Computed values

## nickel oxide (NiO) [#166]
DFT-PBEsol results
formation enthalpy: -0.7 eV/atom
lab value: formation enthalpy -239.7 kJ/mol (powder, 298 K, experimental value from Kubaschewski's thermochemical tables)

## tantalum carbide (TaC) [#194]
r2SCAN+D3(BJ)-ATM results
formation enthalpy: -0.6 eV/atom
lab value: TaC (rock-salt, Fm-3m): formation enthalpy -144.8 kJ/mol (298 K)

## L10 PdZn [P4/mmm]
MS2 results
formation enthalpy: -0.6 eV/atom

## strontium manganese oxide (SrMn4O8) [#166]
PBE+U results
formation enthalpy: -2.1 eV/atom

## lithium indium telluride (LiInTe2) [#160]
LAK results
remark: doubtful: it includes the strain energy of another functional's geometry
formation enthalpy: -0.7 eV/atom

## ordered Cd0.5Mg0.5Te [#160]
PW91 results
formation enthalpy: -0.7 eV/atom

## yttrium scandium indium nitride (YScInN3) [#47]
DFT-PBE results
formation enthalpy: -1.1 eV/atom

## Hf3TiO8 [P-4m2]
DFT-PBEsol results
formation enthalpy: -3.5 eV/atom

## HfTi2VO8 [P2]
DFT (LDA) results
formation enthalpy: -3.3 eV/atom

## Tb2Fe3GaSn4 [Cmc21]
DFT-PBE results
formation enthalpy: -0.2 eV/atom

## ordered SnSe1.2Te0.8 [#156]
DFT-PBE results
remark: doubtful: it includes the strain energy of another functional's geometry
formation enthalpy: -0.2 eV/atom

## Pb3CGe2 [#156]
DFT (LDA) results
remark: doubtful: it includes the strain energy of another functional's geometry
formation enthalpy: 0.9 eV/atom

## rock-salt CdS [#225]
DFT (LDA) results
formation enthalpy: -0.6 eV/atom
lab value: CdS (P63mc): formation enthalpy -161.9 kJ/mol (single crystal, 298 K)

## GaAsP2Se6 [#4]
PET-OMat-S (machine-learned potential) results
formation enthalpy: -0.1 eV/atom

## ordered In0.5Ga0.5Te [#156]
vdW-DF-cx results
remark: doubtful: it includes the strain energy of another functional's geometry
formation enthalpy: -0.3 eV/atom

## cobalt palladium silicide (CoPd2Si6) [#164]
DFT-PBE results
remark: doubtful: it includes the strain energy of another functional's geometry
formation enthalpy: -0.3 eV/atom

## BaPbCu2O4 [Amm2]
revTPSS results
remark: doubtful: it includes the strain energy of another functional's geometry
formation enthalpy: -1.2 eV/atom

## niobium tungsten molybdenum telluride (Nb2WMoTe8) [#25]
MACE-MPA-0 (machine-learned potential) results
remark: doubtful: it includes the strain energy of another functional's geometry
formation enthalpy: -0.3 eV/atom

## palladium nickel telluride (PdNiTe4) [#10]
PBE+D3(BJ) results
formation enthalpy: -0.3 eV/atom

## In2AlAs3 [P3m1]
DFT-r2SCAN results
formation enthalpy: -0.4 eV/atom

## 6H-SiC [#186], initialized in the P63mc phase
DFT (LDA) results
remark: doubtful: it includes the strain energy of another functional's geometry
formation enthalpy: -0.3 eV/atom
lab value: formation enthalpy -65.2 kJ/mol (6H, 298 K)

## Pt3Zn3TlSn [Amm2]
DFT-PBE results
formation enthalpy: -0.2 eV/atom

## Ba2AlPSe6 [P4/mmm]
PET-OMat-S (machine-learned potential) results
formation enthalpy: -0.9 eV/atom

## IrCo2 [C2/m]
MACE-MPA-0 (machine-learned potential) results
formation enthalpy: 0.1 eV/atom